DFT results

Crystal	Space group	Case	Theory	Result	measured
HgZn$_{4}$S$_{2}$Te$_{3}$	Cm	-	hybrid DFT (HSE06)	length of lattice vector a 13.89 angstrom; b lattice parameter 4.215 angstrom; lattice constant c 10.26 angstrom; calculated density 5.758 g/cm3; mean nearest-neighbor separation 2.460 angstrom; β (conventional cell) 119.2 deg	-
MgCd$_{2}$Zn$_{2}$O$_{5}$	F222	-	DFT (r2SCAN)	length of lattice vector a 4.726 angstrom; b lattice parameter 4.732 angstrom; lattice constant c 24.20 angstrom; calculated density 5.644 g/cm3; mean nearest-neighbor separation 2.025 angstrom	-
Sc$_{3}$RhCo$_{2}$	I4/mmm	under 3 GPa	DFT (r2SCAN)	length of lattice vector a 4.451 angstrom; lattice constant c 18.89 angstrom; calculated density 6.312 g/cm3; mean nearest-neighbor separation 2.719 angstrom; minimum first-shell distance around Co 2.708 angstrom; longest Co bond length in the first coordination shell 2.737 angstrom	-
Ba$_{2}$Nb$_{5}$O$_{9}$	P4/mmm	-	DFT (r2SCAN)	length of lattice vector a 4.179 angstrom; lattice constant c 12.24 angstrom; calculated density 6.857 g/cm3; mean nearest-neighbor separation 2.163 angstrom; minimum first-shell distance around Ba 2.853 angstrom; longest Ba bond length in the first coordination shell 2.957 angstrom	a = 4.171, c = 12.226 Å (diffraction)
Cd$_{6}$S$_{5}$Se	R3m	under 2 GPa	DFT (r2SCAN)	length of lattice vector a 4.147 angstrom; lattice constant c 60.92 angstrom; calculated density 5.016 g/cm3; mean nearest-neighbor separation 2.530 angstrom; minimum first-shell distance around Se 2.596 angstrom; longest Se bond length in the first coordination shell 2.625 angstrom	-
Cs2Rh2NiS4	Cmme	-2.4% biaxial strain in the (001) plane	hybrid DFT (HSE06)	length of lattice vector a 9.720 angstrom; b lattice parameter 14.85 angstrom; lattice constant c 6.209 angstrom; calculated density 4.882 g/cm3; mean nearest-neighbor separation 2.482 angstrom; minimum first-shell distance around Cs 3.302 angstrom	-
ordered MgSe$_{0.125}$Te$_{0.875}$	Fmm2	biaxial ε$_{∥}$ = +1.5%, (100) plane	hybrid DFT (HSE06)	length of lattice vector a 8.926 angstrom; b lattice parameter 18.36 angstrom; lattice constant c 12.96 angstrom; calculated density 3.648 g/cm3; mean nearest-neighbor separation 2.741 angstrom; minimum first-shell distance around Se 2.623 angstrom	-
MnFe3Si4	R3	+1.6% biaxial strain in the (0001) plane	DFT (PBEsol)	length of lattice vector a 6.371 angstrom; lattice constant c 7.623 angstrom; calculated density 6.225 g/cm3; mean nearest-neighbor separation 2.281 angstrom; minimum first-shell distance around Fe 2.286 angstrom; longest Fe bond length in the first coordination shell 2.793 angstrom	-
Ti$_{8}$C$_{2}$N$_{3}$	C2/m	under 6 GPa	DFT (r2SCAN)	length of lattice vector a 10.40 angstrom; b lattice parameter 5.993 angstrom; lattice constant c 5.123 angstrom; calculated density 4.968 g/cm3; mean nearest-neighbor separation 2.073 angstrom; minimum first-shell distance around C 2.084 angstrom	-
Ti$_{3}$Cu$_{4}$	I4/mmm	-	DFT (r2SCAN)	length of lattice vector a 3.117 angstrom; lattice constant c 19.82 angstrom; calculated density 6.863 g/cm3; mean nearest-neighbor separation 2.576 angstrom	a = 3.126 Å (Ti3Cu4 type)
Al$_{2}$NP	R3m	under 8 GPa	DFT (r2SCAN)	length of lattice vector a 3.382 angstrom; lattice constant c 17.11 angstrom; calculated density 2.908 g/cm3; mean nearest-neighbor separation 1.992 angstrom	-
ZrTiSi$_{2}$Se$_{2}$	P4mm	-	DFT (r2SCAN)	length of lattice vector a 3.523 angstrom; lattice constant c 8.653 angstrom; calculated density 5.461 g/cm3; mean nearest-neighbor separation 2.632 angstrom	-